Calculated properties

When Fe2Co2Al [R-3m, No. 166] is calculated with LDA, the mean atomic volume is 10.7 Å^3/atom.
We ran PBEsol on ε-elemental iron (uniaxial strain ε = +1% along [1-100]) and found that its mean atomic volume is 9.9 Å^3/atom. Measurements on unstrained Fe (Im-3m) find a volume of 11.77 Å³/atom (300 K, diffraction).
We ran r2SCAN on BeCd3S2Se2 [R3m] and found that its mean atomic volume is 24.2 Å^3/atom.
When TaCu2Al [P63/mmc, No. 194] is calculated with r2SCAN, the mean atomic volume is 14.1 Å^3/atom.
We ran r2SCAN on Cd4ZnS3Te2 [Cm, No. 8] and found that its mean atomic volume is 27.8 Å^3/atom.
When PbSiGe2 [Pmm2, No. 25] (biaxially strained by +1.5% in the (001) plane) is calculated with r2SCAN, the mean atomic volume is 26.6 Å^3/atom.
We ran PET-MAD-S 1.6 (machine-learned potential) on MgLuPd4In2 [R-3m, No. 166] and found that its mean atomic volume is 17.6 Å^3/atom.
When WMo2Ni [P4/mmm] is calculated with EAM (force field), the mean atomic volume is 15.6 Å^3/atom.